Computed values

1. Ca2NBr in R3m: HSE06 calculated lowest direct band-gap energy E_dir 3.611 eV
2. OsSbS in P21/c, at the lattice parameters of FeSbS: HSE06 calculated lowest direct band-gap energy E_dir 2.365 eV; vs experiment: unstrained OsSbS (P21/c): band gap 1.2 eV (thermal gap, from data above 700 K, resistivity vs temperature)
3. Cd5Se3Te2 in Imm2, at the lattice parameters of Hg5Se3Te2: r²SCAN calculated lowest direct band-gap energy E_dir 0.881 eV; vs experiment: CdSe0.6Te0.4 (hexagonal, P63mc): band gap 1.55 eV (film, optical absorption)
4. BiSb3STe5 in R3m: HSE06 calculated lowest direct band-gap energy E_dir 0.603 eV, harmonic mean of the directional hole effective masses 0.302 m_0
5. calcium molybdenum oxide CaMo2O4 in I41/amd, +1.2% axial strain in the [100] direction: r²SCAN calculated lowest direct band-gap energy E_dir 0.919 eV
6. beryllium zinc sulfide BeZn3S4 in P-43m, +1.6% axial strain in the [001] direction: HSEsol calculated lowest direct band-gap energy E_dir 3.828 eV
7. SiP in C2/m, +3% uniaxial strain along [010]: rVV10 calculated lowest direct band-gap energy E_dir 0.798 eV; vs experiment: unstrained SiP (Cmc21): band gap 1.71 eV
8. RbAu in P-6m2, on the lattice of CsAu: HSE06 calculated lowest direct band-gap energy E_dir 2.741 eV
9. YAgSeS in P3m1: HSE06 calculated lowest direct band-gap energy E_dir 2.678 eV
10. sodium thallium copper telluride NaTlCu2Te2 in P-3m1: WC calculated lowest direct band-gap energy E_dir 0.603 eV
11. Cd5SnS4Te2 in P3m1: HSE06 calculated lowest direct band-gap energy E_dir 0.932 eV
12. Na2GeMoN4 in I-4: r2SCAN+D3(BJ)-ATM calculated lowest direct band-gap energy E_dir 2.302 eV
13. potassium rubidium scandium iodide K2RbScI6 in R3: PBEsol calculated lowest direct band-gap energy E_dir 2.649 eV
14. indium gallium aluminum nitride InGaAl2N4 in R3m: HSE06 calculated lowest direct band-gap energy E_dir 2.194 eV
15. Cs2Na3LiAsP in Pm: r²SCAN calculated lowest direct band-gap energy E_dir 0.785 eV
16. C40 CrSi2 in P6222: MN12-L calculated lowest direct band-gap energy E_dir 1.129 eV; vs experiment: smallest direct gap 0.67 eV (optical absorption)
17. magnesium thallium bismuth chloride MgTlBiCl6 in P312: HSE06 calculated lowest direct band-gap energy E_dir 4.586 eV
18. ZrGe2O6 in P-31m: PBEsol calculated lowest direct band-gap energy E_dir 3.718 eV
19. In2HfBr6 in C2/m: optB88-vdW calculated lowest direct band-gap energy E_dir 2.756 eV
20. Bi2S2Se in Immm: HSEsol calculated lowest direct band-gap energy E_dir 1.366 eV
21. SrInS2Cl in C2/m, at the lattice parameters of SrBiS2Cl: evGW0@r2SCAN calculated lowest direct band-gap energy E_dir 2.947 eV
22. MgHg3S2Se2 in R3m, at the lattice parameters of MgCd3S2Se2: HSE06 calculated lowest direct band-gap energy E_dir 0.466 eV
23. MgCd4Te2Se3 in P1: DD-RSH-CAM calculated lowest direct band-gap energy E_dir 2.032 eV
24. AcScTeO6 in P312: r2SCANh calculated lowest direct band-gap energy E_dir 4.641 eV
25. CBrN in Pmmn, at 2 GPa: DD-RSH-CAM calculated lowest direct band-gap energy E_dir 8.246 eV
26. strontium calcium indium oxide SrCaIn4O8 in F-43m: HSE06 calculated lowest direct band-gap energy E_dir 3.434 eV
27. magnesium beryllium zinc selenide MgBeZn2Se4 in P3m1: HISS+SOC calculated lowest direct band-gap energy E_dir 3.286 eV
28. SrHfO3 in Cmcm, +3% biaxial strain in the (010) plane: PBEsol calculated lowest direct band-gap energy E_dir 3.699 eV; vs experiment: SrHfO3 (Pnma): band gap 6.1 eV (film, spectroscopic ellipsometry)
29. K2NaOI in P4/mmm: HSE06 calculated lowest direct band-gap energy E_dir 2.510 eV
30. MgHg4S4Se in R3m, under biaxial strain of +1.6% in the (0001) plane: HISS calculated lowest direct band-gap energy E_dir 1.159 eV, elastic strain energy 4.342 meV atom⁻¹, average in-plane stress (σ_xx + σ_yy)/2 (tensile > 0) 1.699 GPa
31. potassium lithium fluoride KLi2F3 in Immm, under biaxial strain of -1.6% in the (010) plane: GW (G₀W₀@HSE06) calculated lowest direct band-gap energy E_dir 11.97 eV
32. rubidium lithium iridium chloride Rb2LiIrCl6 in I4/m: HSE06 calculated lowest direct band-gap energy E_dir 2.997 eV, modulus of rigidity (Hill average) 10.47 GPa, isotropic Young's modulus in the Voigt–Reuss–Hill (VRH) scheme 27.49 GPa, single-crystal elastic constant C11 42.13 GPa, single-crystal elastic constant C12 11.14 GPa, single-crystal elastic constant C13 20.63 GPa